First-principles data

alpha-LiAlO2 in R-3m | GGA-PBE | ΔHf -2.71 eV per atom [experiment: LiAlO2 (P41212): formation enthalpy = -1190 kJ/mol (298 K, Kubaschewski's thermochemical tables)]
Sr₂Hf₂Pb₂As in Cc | AM05 | ΔHf -0.45 eV per atom